formula  symmetry  case  theory  remark  result  measured
Sc$_3$Si (scandium silicide)  Pnma  (110) surface plane, 8.2 Å film  DFT (PBEsol)  -  surface formation energy 1.49 J/m^2  -
Mg-Pt-Ag compound Mg$_2$Pt$_9$Ag  P4/mmm  Au at the Mg position, 1 in 8  DFT (r2SCAN)  -  energy of substitution 2.75 eV  -
Sn2F3Cl  P213  neutral Cl interstitial, 24-atom cell  DFT (PBEsol)  -  total spin magnetic moment of the cell 1 Bohr magnetons; largest on-site spin moment 0.212 Bohr magnetons  -
Pt-Cu-Ga compound PtCu$_4$Ga  P$\bar{3}$m1  -  SevenNet-l3i5 (machine-learned potential)  -  single-crystal elastic constant C11 207.1 GPa; single-crystal elastic constant C12 121.0 GPa; single-crystal elastic constant C13 91.58 GPa; single-crystal elastic constant C33 288.6 GPa; single-crystal elastic constant C44 12.36 GPa  -
Dy-Co-In compound DyCoIn$_5$  P4/mmm  Mg at the In position (12-fold site), 1 in 20  r²SCAN+SOC  -  density of states N(E) averaged over approximately E$_F$ ± 0.4 eV 0.758 states/eV per atom; total spin magnetic moment of the cell 18.61 Bohr magnetons; largest on-site spin moment 4.535 Bohr magnetons; maximum absolute local orbital moment 0.868 Bohr magnetons  -
RbAgO$_2$ (rubidium silver oxide)  C2/c  (100) surface plane, 16.3 Å film  MS-B86bl  -  electron affinity (EA) 3.84 eV  -
Ti2Ag  I4/mmm  Li substituting for Ag, 1 in 9  DFT (PBEsol)  -  energy of substitution 0.50 eV  -
RuFeSi (ruthenium iron silicide)  Cmcm  -  WC  doubtful: it includes the strain energy of another functional's geometry  E$_{form}$ -0.39 eV atom⁻¹  -
InGa3Te3S  P3m1  -  HSE06+D3(BJ)  -  calculated width of the largest electronic gap close to E$_F$ 1.255 eV; calculated energy gap between occupied and unoccupied states 1.255 eV  -
cotunnite-type calcium difluoride  -  Ba at the Ca position, 12.5% Ba  GW (G0W0 from r²SCAN)  -  calculated width of the largest electronic gap close to E$_F$ 10.83 eV; calculated energy gap between occupied and unoccupied states 10.83 eV  undoped CaF2 (Fm-3m): band gap 12.0 eV
InGaAs2  R-3m  (11-20) surface, 3.9 Å film  hybrid DFT (HSE06)  doubtful: it includes the strain energy of another functional's geometry  surface formation energy 0.34 J/m^2  -
Au-Ag-Zn compound Au$_2$AgZn  P4/mmm  (110) surface plane, 6.3 Å film  hybrid DFT (HSE06)  -  calculated electronic band gap 0.00 eV  -
Ir-Co-Ag-Al compound IrCo$_2$AgAl$_4$  R$\bar{3}$m  (11$\bar{2}$0) surface plane, 8.4 Å film  DFT (r2SCAN)  -  surface formation energy 1.58 J/m^2  -
PdPbF6  R-3m  (11-20) surface, 11.0 Å film  DFT (PBEsol)  -  electron affinity (EA) 7.18 eV  -
BaSrRhGe (barium strontium rhodium germanide)  R3m  -  PET-MAD-S 1.6 (machine-learned potential)  -  single-crystal elastic constant C44 2.03 GPa; Poisson's ratio ν$_H$ in the Hill approximation 0.353  -
Cd1 Hg5 S1 Te5  Cm  neutral Te-on-Hg antisite (site 5 of 5), 36-atom cell  DFT (r2SCAN)  -  mean radial shift ⟨Δr⟩ of the defect's first neighbours (negative if inward) 0.142 angstrom; maximum atomic displacement in the host lattice 0.309 angstrom  -
In7AlP7As  Pm  neutral P vacancy (site 2 of 7), 32-atom cell  DFT-LDA  doubtful  total spin magnetic moment of the cell 0.336 Bohr magnetons; largest on-site spin moment 0.065 Bohr magnetons  -
Ca-Ir-Pd-Sn compound Ca$_2$IrPd$_3$Sn$_4$  P$\bar{4}$m2  Sr at the Ca position, 1 in 8  DFT (PBEsol)  -  density of states N(E) averaged over approximately E$_F$ ± 0.4 eV 0.460 states/eV per atom  -
Mg-Ti-Zn compound MgTiZn$_6$  P4/mmm  neutral Mg-on-Ti antisite, 32-atom cell  AM05  -  density of states N(E) averaged over approximately E$_F$ ± 0.4 eV 0.452 states/eV per atom  -
Ti-Mn-Rh compound Ti$_5$MnRh$_4$  P4/mmm  (101) surface plane, 8.7 Å film  DFT (PBEsol)  -  total magnetic moment per atom 0.05 μB per atom  -
Co-Pd-Ni compound Co$_3$PdNi$_2$  P4/mmm  (110) surface plane, 7.1 Å film  DFT (r2SCAN)  -  vacuum work function 4.64 eV  -
LaAg2Zn  R-3m  (11-20) surface, 6.9 Å film  rev-vdW-DF2  -  vacuum work function 3.72 eV  -
Pd-In compound Pd$_7$In  Fm$\bar{3}$m  Zn at the In position, 1 in 4  DFT (PBEsol)  -  density of states N(E) averaged over approximately E$_F$ ± 0.4 eV 1.188 states/eV per atom  -
V5Ru6Zn  Cmmm  (010) surface, 18.9 Å film  WC  -  density of states N(E) averaged over approximately E$_F$ ± 0.2 eV 0.942 states/eV per atom  -